DFT results

| Crystal | Symmetry | Case | Theory | Calculated bandgap energy [eV] | experimental value |
|---|---|---|---|---|---|
| NbPt | Pm-3m | - | hybrid DFT (HSE06) | 0.00 | NbPt (phase not stated): band gap 0 eV (a metal, no gap) |
| Co3Si | P6_3/mmc | uniaxial [0001] strain of +1% | AM05 | 0.00 | unstrained Co3Si (phase not stated): band gap 0 eV (metallic, no gap) |
| ReSnSSe3 | Pm | - | hybrid DFT (HSE06) | 0.00 | - |
| Zn4Cd2Mg6Te3Se9 | Pm | fixed Mg6Cd2Zn4Te3S9 cell | hybrid DFT (HSE06) | 1.25 | - |
| Rb3AgNa2Li2Te4 | Fmm2 | - | DFT-PBEsol | 0.88 | - |
| PtGa2SrO6 | R-3 | - | hybrid DFT (HSE06) | 4.42 | - |
| Ti5Ta4 | I4/mmm | - | DFT-PBEsol | 0.00 | - |
| Cr3Si-type Nb3Si | - | -2.4% (111) biaxial strain | PBEsol+DMFT | 0.00 | unstrained Nb3Si (A15, Pm-3n): band gap 0 eV (a metal, no gap) |
| ZnCa2Sb2 | C2/m | - | hybrid DFT (HSE06) | 0.22 | - |
| Pb3Rb2Te5 | C2/m | - | hybrid DFT (HSE06) | 0.28 | - |
| Ga2Pd2PtLa | Cmmm | -2.4% (010) biaxial strain | mBEEF | 0.00 | - |
| Bi3SbS2Te4 | R3m | - | OFR2 | 0.71 | - |
| LuCu2O4 | I41/a | +1% uniaxial strain along [001] | DFT (r2SCAN) | 0.00 | - |
| alpha-Pd3Nb | - | at 4 GPa | DFT-PBEsol | 0.00 | - |
| C10H8Br2Fe | P21 | at 4 GPa | HSE06+D3(BJ) | 4.84 | - |
| Ga4NP3 | P3m1 | +2% strain along the [1-100] axis, no transverse cell relaxation | EV93 | 0.00 | - |
| WSSe | P3m1 | -0.75% (0001) biaxial strain | N12-SX | 1.29 | WSSe (R3m): optical gap 1.84 eV (film, 1 layer, photoluminescence band centre) |
| InAl2Fe3Co6 | Immm | uniaxial [100] strain of -0.75% | PBEsol+DMFT | 0.00 | - |
| PdSiSe3 | C2/m | -2% uniaxial strain along [100] | evGW0@r2SCAN | 2.07 | - |
| MgSiAsP | C2 | I212121 configuration | DFT (r2SCAN) | 1.56 | - |
| In2AsSb | Pmn21 | - | DFT-PBEsol | 0.00 | InAs0.50Sb0.50 (alloy, zinc blende, F-43m): band gap 0.11 eV (film, 5 K, magneto-infrared transmission) |
| Y6CAs2S3 | C2/m | fixed Y6CP2S3 cell | SG4 | 0.00 | - |
| LiAg9 | Pmmm | fixed Ag9Cu cell | MGGAC | 0.00 | - |
| Mg2Cd5Se7 | R3m | - | DFT-PBEsol | 0.85 | - |
| AgCsS3 | C2/c | +1% (001) biaxial strain | GW (G₀W₀@PBEsol) | 2.81 | - |
| PtFeO4 | Imm2 | - | AM05 | 0.00 | - |
| GaAlTa16 | C2/m | at 7.5 GPa | OFR2 | 0.00 | - |
| FeTa6P2 | P-62m | - | HSE12s+SOC | 0.00 | - |
| Mg2Zn3O5 | Imm2 | -4.5% biaxial strain in the (001) plane, other dimensions held | BLYP | 2.12 | Zn0.6Mg0.4O (alloy, wurtzite, P63mc): optical gap 4.35 eV (film, 298 K, direct-gap plot, excitonic edge, barrier layer, optical transmittance) |
| PbGaLaCa | Amm2 | - | r2SCAN+SOC | 0.00 | - |
| CaGe4O9 | C2 | -0.5% biaxial strain in the (010) plane | GW (G₀W₀@r2SCAN) | 5.82 | - |
| tetragonal scheelite bismuth vanadium tetraoxide | - | -0.8% (001) biaxial strain | hybrid DFT (HSE06) | 3.40 | - |